C11H13ON4Cl (P1): theory against experiment

Volume
- calculated, r2SCAN+rVV10: 9.18 Å³/atom
- experiment: 9.87 Å³/atom (293 K, diffraction)